DFT results

Within r²SCAN, CsCl-type SrS is found to have an average volume per atom of 24 Å3/atom. As measured, SrS (Fm-3m) has a volume of 27.26 Å³/atom (diffraction).

Within LDA, Mn2Au3 [I4/mmm, no. 139] (biaxial ε∥ = +3%, (001) plane) is found to have an average volume per atom of 16 Å3/atom.

Within HSE06, CsZnF3 [Pm-3m, no. 221] is found to have an average volume per atom of 15 Å3/atom.

MgGa2Se4 [R3m] was studied in optB88-vdW, where its average volume per atom equals 24 Å3/atom.

HgPbTe2 [P6_3mc, no. 186] was studied in LDA, where its average volume per atom equals 38 Å3/atom.

Within OFR2, Au2CuSn [Fm-3m] (at 4 GPa) is found to have an average volume per atom of 17 Å3/atom.

Within BEEF-vdW, Mg3Pt2Sn4 [C2/m, no. 12] is found to have an average volume per atom of 22 Å3/atom.

ordered GaI0.5Br0.5 [C2/m, no. 12] (biaxial ε∥ = -2.4%, (001) plane) was studied in PET-MAD-S 1.6+D3(BJ) (machine-learned potential), where its average volume per atom equals 33 Å3/atom.

Within PET-OMAD-S (machine-learned potential), Ag6AsPSe8 [Pm] is found to have an average volume per atom of 24 Å3/atom.

Ti4Mn2Rh4Au2Al3Ga [Fmm2, no. 42] was studied in PET-OMAD-S (machine-learned potential), where its average volume per atom equals 14 Å3/atom.

Fe3Al [Fm-3m] (-3.6% uniaxial strain along [111]) was studied in PET-OMat-S (machine-learned potential), where its average volume per atom equals 11 Å3/atom.

Within PBEsol, SrCaMg4Cu4 [P-1, no. 2] is found to have an average volume per atom of 22 Å3/atom.

TiNiGe [P-62m, no. 189] was studied in PET-MAD-S 1.6 (machine-learned potential), where its average volume per atom equals 14 Å3/atom.

Within PBEsol, MoRu4Al3 [Pmmm, no. 47] (remark: doubtful: it relaxed to a cell whose proportions differ from the given one's by over 8%) is found to have an average volume per atom of 14 Å3/atom.

Within SevenNet-l3i5 (machine-learned potential), CsKUBr6 [F-43m, no. 216] (biaxial ε∥ = +1%, (111) plane) is found to have an average volume per atom of 41 Å3/atom.

AlIn2Se3 [P1, no. 1] was studied in r²SCAN+D3(BJ), where its average volume per atom equals 28 Å3/atom.

Ag2UF6 [P-62m, no. 189] was studied in HISS, where its average volume per atom equals 14 Å3/atom.

Ta3MoN2 [P3m1, no. 156] was studied in PBEsol, where its average volume per atom equals 13 Å3/atom.

Within r²SCAN, Rb2LaYTe4 [P2/m, no. 10] is found to have an average volume per atom of 40 Å3/atom.

Within AM05, Ca2AsI [P3m1, no. 156] is found to have an average volume per atom of 34 Å3/atom. Experimentally, Ca2AsI (R-3m) has a volume of 31.10 Å³/atom (diffraction).

La3TeO3 [R-3, no. 148] was studied in PBEsol, where its average volume per atom equals 23 Å3/atom.

Within TM, Mg6MnAs2 [P-62m] is found to have an average volume per atom of 19 Å3/atom.

Within r²SCAN, TiNb6In [Amm2, no. 38] (at 6 gigapascals) is found to have an average volume per atom of 18 Å3/atom.

In2GaAlS4 [I-4, no. 82] was studied in PBEsol, where its average volume per atom equals 23 Å3/atom.

Within PET-OMAD-S+D3(BJ) (machine-learned potential), Al2SeSCl2 [Pm, no. 6] (uniaxial strain ∥ [010]: -1.2%) is found to have an average volume per atom of 23 Å3/atom.

C8H5ClN4 [P-1, no. 2] was studied in PET-OMat-S+D3(BJ) (machine-learned potential), where its average volume per atom equals 11 Å3/atom. In experiments on C8H5ClN4 (P-1), the volume is 11.48 Å³/atom (187 K, diffraction).

Within PBEsol, CaRhSe3 [Cmcm, no. 63] (biaxial ε∥ = +2%, (001) plane) is found to have an average volume per atom of 21 Å3/atom.

TiNbRh6Tl4 [Cmmm, no. 65] was studied in PBEsol, where its average volume per atom equals 17 Å3/atom.

Within WC, Ca2In [P-62m, no. 189] is found to have an average volume per atom of 32 Å3/atom. Measurements on Ca2In (Pnma) find a volume of 32.53 Å³/atom (diffraction).

LaAuO2 [Pnnm] (+1.5% biaxial strain in the (010) plane) was studied in optB88-vdW, where its average volume per atom equals 18 Å3/atom.

Within r²SCAN, Fe5Sn [Cmmm] is found to have an average volume per atom of 13 Å3/atom.

AgCu8 [R-3] was studied in EAM (force field), where its average volume per atom equals 13 Å3/atom.